tetragonal AlTa (P4/mmm, #123), neutral vacant Ta site, 32-atom cell, Ta-rich by PBE → formation energy 1.67 eV
(110)-oriented tetragonal hafnium(IV) silicate surface (I41/amd, #141), 7.0 Å film by r2SCAN → conduction band minimum below the vacuum level 3.49 eV
orthorhombic Ga2In6Te7S (Amm2, #38) by MACE-MPA-0 (machine-learned potential) → formation energy from the elements -0.33 eV atom⁻¹
Al2SeS, 2D sheet by PBE (remark: doubtful) → unit cell dimension b 19.09 angstrom
monoclinic W4S5Se3 (Cm, #8), 2D sheet, 2 layers by PBE+D3(BJ) (remark: doubtful) → conduction band minimum below the vacuum level 3.38 eV
(110)-oriented cubic aluminium antimonide surface (F-43m, #216), 13.1 Å film by revPBE+D3 → conduction band minimum below the vacuum level 4.02 eV; vs experiment: electron affinity = 3.6 eV ((110) face, photoelectric threshold minus the band gap)
HgCd2Cl6, 2D sheet by PBE → conduction band minimum below the vacuum level 4.91 eV
diantimony tritelluride, 2D sheet by r²SCAN+D3(BJ) → IP 5.08 eV